Calculated properties

At the PBEsol level, tetragonal CaZn2GaSi in I4mm (at the lattice parameters of SrZn2GaSi) (remark: without LO-TO splitting) shows a top optical phonon of 332 cm⁻¹. At the AM05 level, triclinic CuPbAsO4 in P-1 shows a computed band gap of 1.99 eV. According to r2SCAN, tetragonal Co3NiGa4Ge4 in I-42m (remark: not the ground state) has a density of states within about 0.4 eV of the Fermi level of 0.318 states/eV per atom, a spin polarisation near the Fermi level of -2.84 %, a highest zone-centre vibration of the computed cell of 280.4 cm⁻¹, a largest spin moment on one atom of 0.990 μB and an energy of mixing from CoGaGe and NiGaGe in the P4/nmm structure of 0.427 meV/atom. Measurements on CdSe (P63mc) find a volume of 28.05 Å³/atom (diffraction). According to r²SCAN0, rhombohedral cadmium selenide in R3m has a volume of 28.5 Å³ per atom. Measurements on CoSi (P213) find a highest zone-centre phonon of 420 cm⁻¹ (single crystal, infrared reflectivity). According to HSEsol, CsCl-type cobalt monosilicide (remark: without LO-TO splitting) has a top optical phonon of 292 cm⁻¹. At the r2SCAN level, CdHgZnTe3 in P3m1 (remark: without LO-TO splitting) shows a top optical phonon of 176 cm⁻¹. As measured, ZnO (phase not stated) has a band gap of 3.37 eV (bulk literature value). According to optB86b-vdW, rhombohedral zinc oxide in R3m has a computed band gap of 0.72 eV. According to RPA@r²SCAN, Fe2SiGe in P4/mmm has an energy of mixing from FeSi and FeGe in the Pm-3m structure of 21.95 meV/atom. According to PBEsol, Be3Cd2Zn2Te7 in R3m has a lowest optical phonon at the zone centre (negative if imaginary) of 22.24 cm⁻¹. According to optB86b-vdW, triclinic Sn3STe3Se2 in P1 has a density of states within about 0.2 eV of the Fermi level of 0.511 states/eV per atom. At the HSE06+D3(BJ) level, monoclinic niobium disulfide in Cm shows a density of states within about 0.4 eV of the Fermi level of 0.595 states/eV per atom. According to r2SCAN, tetragonal ZrOSe in P4/nmm (remark: without LO-TO splitting) has a top optical phonon of 533 cm⁻¹. According to PBEsol, monoclinic Ba6S5Te in C2/m has a computed smallest direct gap of 1.923 eV. At the PET-OMAD-S (machine-learned potential) level, rhombohedral Ga3AlPAs3 in R3m shows a lowest optical phonon at the zone centre (negative if imaginary) of 45.15 cm⁻¹. According to PBEsol, cubic beryllium telluride in F-43m (uniaxial strain ∥ [001]: -0.5%) has an energy relative to the unstrained cell of 0.140 meV/atom and a uniaxial stress, positive in tension of -0.381 GPa. According to r2SCAN, orthorhombic In2Al3As3P2 in Imm2 has a lattice constant a of 4.074 Å, a lattice constant b of 4.074 Å, a lattice constant c of 28.87 Å, a density of 4.140 g/cm³, a mean distance to the nearest neighbour of 2.471 Å and a shortest distance from P to its first shell of neighbours of 2.417 Å. According to PET-MAD-S 1.6 (machine-learned potential), hexagonal Zr3Ag2AuAl3 in P-62m has a shear modulus (Hill average) of 42.41 GPa, a Young's modulus (Hill average) of 113.0 GPa, an elastic constant C11 of 200.2 GPa, an elastic constant C12 of 71.15 GPa, an elastic constant C13 of 106.8 GPa and an elastic constant C33 of 104.9 GPa. At the PBEsol level, rhombohedral PbMgSeTe in R3m shows an energy of formation of -0.71 eV per atom. According to r2SCAN, Sn2MnO4 in P42/mbc (remark: not the ground state) has an energy of formation of -1.65 eV per atom. According to HSE06, Ti2InGa in P4/mmm has a density of states within about 0.2 eV of the Fermi level of 0.446 states/eV per atom and a mean Fermi velocity of 4.764 10⁵ m/s. At the r2SCAN level, monoclinic Cu2In2SeSTe2 in C2 shows a volume of 26.4 Å³ per atom. According to revTPSS, MAX-phase Ta2GaC has a volume of 14.0 Å³ per atom. At the PET-OMat-S (machine-learned potential) level, D022 vanadium trialuminide (shear strain of +2.25% between the [100] and [001] directions) (remark: without LO-TO splitting) shows a top optical phonon of 384 cm⁻¹. At the PBEsol level, SrAgO2 in P4/mmm shows a lowest optical phonon at the zone centre (negative if imaginary) of 93.06 cm⁻¹, a resistivity from phonons at 300 K (in the basal plane) of 8.252 μΩ cm, a resistivity from phonons at 300 K (along c) of 341.0 μΩ cm, an electron-phonon coupling constant λ of 0.208 and an electrons' mean free path at 300 K of 17.96 nm. According to LDA, Pd3Pb in Pm-3m has a density of states within about 0.4 eV of the Fermi level of 0.425 states/eV per atom. According to r2SCAN, orthorhombic CsLiCdTeSe in C2221 has a mean electron mass of 0.22 electron masses. At the Stillinger-Weber (force field) level, monoclinic Zn4Hg2Se2TeS3 in C2 shows a shear modulus (Hill average) of 28.61 GPa, a Young's modulus (Hill average) of 75.77 GPa, a Poisson's ratio (Hill average) of 0.324, a longitudinal speed of sound in a polycrystal of 4.274 km/s, a transverse speed of sound in a polycrystal of 2.179 km/s and an elastic Debye temperature of 252.1 K. According to AM05, MgHgZn2Te4 in P3m1 has a hole mass (harmonic mean over directions) of 0.161 m_e. At the OFR2 level, cubic barium yttrium oxide in Fd-3m (remark: doubtful: it includes the strain energy of another functional's geometry) shows an energy of formation of -3.41 eV per atom. At the SevenNet-0 (machine-learned potential) level, Mg3NbIr4 in P4/mmm shows an elastic constant C44 of 51.95 GPa, a Poisson's ratio (Hill average) of 0.402, a longitudinal speed of sound in a polycrystal of 4.218 km/s, a transverse speed of sound in a polycrystal of 1.709 km/s and an elastic Debye temperature of 229.6 K. According to PET-OMat-S (machine-learned potential), orthorhombic barium zirconium sulfide in Cmmm has a lowest optical phonon at the zone centre (negative if imaginary) of 37.90 cm⁻¹. At the DD-RSH-CAM level, monoclinic YInF4 in C2/c shows a computed band gap of 4.92 eV.